First-principles data

HfCrAlC (P-6m2), neutral Al self-interstitial, calculated in a cell of 32 atoms | r2SCAN+rVV10 | density of states N(E) averaged over approximately E_F ± 0.4 eV: 0.328 states/eV per atom | spin polarization ratio near the Fermi energy: 13.76 % | highest spin moment of any atom: 2.276 μB
L12 YbAl3 | HSE06 (remark: doubtful: it includes the strain energy of another functional's geometry) | enthalpy of formation: -0.23 eV atom⁻¹ [lab value: formation enthalpy -0.3368 eV/atom (powder, direct calorimetry)]